DFT-r2SCAN run on NaGaSe2 (R-3m) (remark: doubtful) finished: volume = 22 Å³/atom
DFT-PBEsol run on Sr2Fe2OSe2F2 (I4/mmm), at 4 GPa finished: volume = 16 Å³/atom
DFT-r2SCAN run on rock-salt InAs (Fm-3m), +2% biaxial strain in the (001) plane finished: volume = 24 Å³/atom; vs lab value: unstrained InAs (F-43m): volume 27.79 Å³/atom (diffraction)
r2SCAN+D3(BJ)-ATM run on orthorhombic Al3InP3As (Pmm2) finished: volume = 22 Å³/atom
DFT-r2SCAN run on trigonal Si2GeSn (P3m1), -2% biaxial strain in the (10-10) plane finished: volume = 23 Å³/atom
DFT-HSE06 run on orthorhombic In6PSb5 (C222), at 1 GPa finished: volume = 33 Å³/atom
DFT-HSE06 run on hexagonal Y3CdAl3Ge2 (P-62m) finished: volume = 21 Å³/atom
DFT-HSE06 run on tetragonal Ga4AlN4As (I-4m2) finished: volume = 13 Å³/atom
HSE12s run on cubic CsRbV2As4 (F-43m) finished: volume = 35 Å³/atom
OFR2 run on rhombohedral Pb3Ge2S3Se2 (R3m) finished: volume = 24 Å³/atom
PET-OMAD-S (machine-learned potential) run on InAlN2 (Pmn21) finished: volume = 13 Å³/atom
r2SCAN+rVV10 run on W3Si2Ge4 (C2) finished: volume = 14 Å³/atom
CAM-B3LYP run on wolframite-type InNbO4 finished: volume = 12 Å³/atom; vs lab value: volume 11.96 Å³/atom (diffraction)
DFT-HSE06 run on tetragonal MgNiO2 (I41/amd), -1% biaxial strain in the (001) plane (remark: not the ground state) finished: volume = 9 Å³/atom
SevenNet-0 (machine-learned potential) run on hexagonal SrCuSi (P-6m2) finished: volume = 23 Å³/atom
MS-PBEl run on cubic Nb3Se (Pm-3n) finished: volume = 17 Å³/atom